With r2SCAN, we obtain for SrPdHg2 (Cmcm) a ΔEf of -0.6 eV atom⁻¹.
Calculations on Na5LiBi2 (Pmm2) with r2SCAN+rVV10 yield a net spin moment of 0.0 Bohr magnetons per atom.
With r2SCAN+rVV10, we obtain for CsYZnSe3 (Cmcm) (remark: without LO-TO splitting) a highest optical phonon frequency at Γ of 239 1/cm.
In the lab, SbBr3 (Pnma) shows a volume of 34.31 Å³/atom (diffraction). With r2SCAN+D3, we obtain for β-SbBr3 a V/N of 34 Å³/atom.
With r2SCAN, we obtain for Mg2RuH2 (I4/mmm) a V/N of 11 Å³/atom.
With HSE06+D3, we obtain for Ge2TeI2 (R-3m) a net spin moment of 0.0 Bohr magnetons per atom.
Calculations on ZrTaTe6 (P21/m) with r2SCAN+rVV10 yield a current spin polarisation (positive for majority spin) of 0.0 %, a √⟨v_F²⟩ of 8.55 10⁵ m/s, a smallest unscreened plasma frequency for any polarisation direction of 0.83 eV, a ρ × λ of 29.4 10⁻¹⁶ Ω m², a best-axis resistivity scaling figure of merit ρ0 × λ of 12.7 10⁻¹⁶ Ω m² and a ρλ along the worst axis of 301.8 10⁻¹⁶ Ω m².
Calculations on PdZr2SeS3 (Pm) with r2SCAN yield a ΔEf of -1.5 eV atom⁻¹.
Calculations on Cd5Se4I2 (Pm) with optB86b-vdW yield a calculated density of 5.38 g cm⁻³ and an energy relative to competing phases of 37 meV/atom.
Calculations on Tb2Mg3Si3O12 (I41/acd) with r2SCAN yield an optical dielectric constant of 3.19, a min. optical phonon freq. of -92 1/cm and a frequency of the highest optical mode at the Γ point (LO–TO splitting included) of 1017 1/cm.
Calculations on ZrRe (Pm-3m) with r2SCAN+rVV10 yield a net spin moment of 0.0 Bohr magnetons per atom.
Calculations on LiCa2Si2 (P4/mbm) with r2SCAN yield a net spin moment of 0.0 Bohr magnetons per atom.